compound  space group  system  measured  functional  remark  result
molybdenum diiodide (MoI₂)  Cmce  -  volume = 34.64 Å³/atom (diffraction)  LAK  -  V/N 38 Å3/atom
calcium metaniobate (CaNb₂O₆)  Pbcn  -  a = 14.986, b = 5.748, c = 5.225 Å (powder, X-ray diffraction, on the paper's own axes)  revTPSS  -  a-axis lattice constant 15.059 Å; b-axis length 5.778 Å; lattice parameter c 5.228 Å
Cs2Cd3Te4  Ibam  -  volume = 37.08 Å³/atom (diffraction)  r2SCAN meta-GGA  -  V/N 39 Å3/atom
yttrium aluminum garnet (YAG)  -  on the r2SCAN structure  band gap = 8.0 eV  PBE0  -  calculated smallest direct band-gap energy E_g,dir 7.01 eV
Cs2AgBiBr6  Fm-3m  -  highest zone-centre phonon = 175 cm⁻¹ (single crystal, Raman spectroscopy at 532 nm)  PET-MAD, harmonic, on a structure that the potential relaxed and DFT didn't  without LO-TO splitting  top zone-centre optical mode 174 1/cm
lithium oxide (Li₂O)  Fm3̄m  -  -  BLYP  -  calculated smallest direct band-gap energy E_g,dir 5.51 eV
titanium nitride (TiN)  -  -  -  PBE0  the same as without the splitting, since it is a metal in PBE0  maximum phonon frequency at Γ with the non-analytical term correction 549 1/cm
spinel-type potassium tetracyanocadmate  -  -  -  RPBE  -  modulus of elasticity in shear (isotropic) 3.52 GPa; tensile modulus (isotropic) 9.65 GPa; effective isotropic Poisson ratio 0.371; C11 17.7 GPa; C12 9.9 GPa; C13 9.9 GPa